Calculated properties

| Crystal | Space group | Case | Functional | Remark | Result | experimental value |
|---|---|---|---|---|---|---|
| HfO<sub>2</sub> | - | ultrathin sheet | LAK | - | electron affinity 2.69 eV | - |
| SnOS | P3m1 | - | rev-vdW-DF2 | without LO-TO splitting | highest optical phonon frequency at Γ 380 cm-1 | - |
| CdSeMoO<sub>6</sub> | - | ultrathin sheet, in-plane strain: +1.5%, biaxial | WC | - | theoretical smallest direct gap 2.949 eV | - |
| Ti<sub>2</sub>ZrMoC<sub>4</sub> | P2/m | - | LAK | doubtful: it includes the strain energy of another functional's geometry | heat of formation -0.68 eV/atom | - |
| Ir2ZnB2 | I4/mmm | -3.6% biaxial strain in the (001) plane, other dimensions held | WC | - | theoretical VBM–CBM gap 0.00 eV | - |
| WMoS<sub>2</sub>Se<sub>2</sub> | P3m1 | (0001) biaxial strain, ε = +3% | optB88-vdW | - | theoretical smallest direct gap 1.162 eV | WMoS2Se2 (alloy, P63/mmc): optical gap 1.74 eV (nanostructure, UV-Vis absorbance) |
| GaSb | Fm-3m | - | DFT (LDA) | - | V/N 23.1 Å³ per atom | - |
| 6H-ZnS | - | P63mc (form 2) before relaxation | HSE06@PBE | - | theoretical VBM–CBM gap 3.17 eV | band gap 3.84 eV (6H) |